With hybrid DFT (HSE06), we obtain for ThTe₂I₂ (#12) a calculated energy gap of 1.48 eV.
Calculations on CaC₂ (#139) with hybrid DFT (HSE06) yield a calculated energy gap of 2.62 eV.
With DFT-PBEsol, we obtain for a (0001) slab of Ru₃W (#194) (d_slab = 8.6 Å) a calculated energy gap of 0.00 eV.
With r2SCAN+D3(BJ), we obtain for an isolated sheet of monoclinic InSe (#12) (layer count 3) a calculated energy gap of 1.74 eV. In the lab, InSe (gamma, layered, R3m) shows an optical gap of 1.55 eV (few layers, 4 layers, 300 K, photoluminescence).
With GLLB-SC, we obtain for Li₂O (#225) a calculated energy gap of 8.96 eV. Experiment gives Li2O (Fm-3m) a band gap of 8.0 eV.
Calculations on a (101̄1) slab of CdMg₃ (#194) (d_slab = 11.0 Å) with LDA (VWN) yield a calculated energy gap of 0.00 eV.
With rev-vdW-DF2, we obtain for a (112̄0) slab of NbZrCN (#160) (d_slab = 6.4 Å) a calculated energy gap of 0.00 eV.
With PBE0, we obtain for a (100) slab of Zn₄ScNaN₄ (#10) (d_slab = 11.5 Å) a calculated energy gap of 2.50 eV.
With DFT-PBE, we obtain for a sheet of Hf3S5Se a calculated energy gap of 1.07 eV.
With HSE06+D3(BJ)-ATM, we obtain for SnSi₃O₈ (#10) a calculated energy gap of 4.63 eV.
With r2SCANh, we obtain for Al₂GaInN₄ (#1) a calculated energy gap of 2.97 eV.
With HSE06@PBE, we obtain for a (112̄0) slab of AlYO₃ (#167) (d_slab = 5.3 Å) a calculated energy gap of 5.66 eV.
With hybrid DFT (HSE06), we obtain for GaAl₃P₂As₂ (#42) a calculated energy gap of 1.96 eV.
With hybrid DFT (HSE06), we obtain for 1T-SnS₂ a calculated energy gap of 2.07 eV. Measurements on SnS2 (P-3m1) find a band gap of 2.1 eV (n-type).
With DFT-PBEsol, we obtain for a (112̄0) slab of YLaSb₂ (#166) (d_slab = 9.0 Å) a calculated energy gap of 0.00 eV.
With DFT-PBEsol, we obtain for LaEuV2O8 (I-4m2) a calculated energy gap of 0.00 eV.
Calculations on Mg₈As₄BrCl₃ (#166) with HSE06@PBE yield a calculated energy gap of 1.42 eV.
Calculations on a (110)-oriented slab of InTe (~13 Å thick, outermost In replaced by Ga) with DFT (LDA) yield a calculated energy gap of 0.00 eV.
Calculations on a (110) slab of HfSiO₄ (#216) (d_slab = 8.7 Å) with HSE06@PBE yield a calculated energy gap of 2.42 eV. Experiment gives bulk HfSiO4 (amorphous) a band gap of 6.0 eV.
Calculations on Cd₁₂Se₉TeS₂ (#8) with DFT-PBE yield a calculated energy gap of 0.59 eV.
Calculations on In₄Al₂P₂As₃Sb (#1) with hybrid DFT (HSE06) yield a calculated energy gap of 1.06 eV.
Calculations on the (11-20) surface of YScAlN3 (P3m1) (4.8 Å film) with DFT (r2SCAN) yield a calculated energy gap of 0.91 eV.
Calculations on CdAl2Se4 (Fd-3m) with DFT (LDA) yield a calculated energy gap of 1.45 eV. When CdAl2Se4 (I-4) is measured, the band gap is 3.08 eV (13 K, optical energy gap).
Calculations on a (010) slab of BiIn₂Ag₃O₆ (#12) (d_slab = 5.1 Å) with PBEsol+D3(BJ) yield a calculated energy gap of 1.16 eV.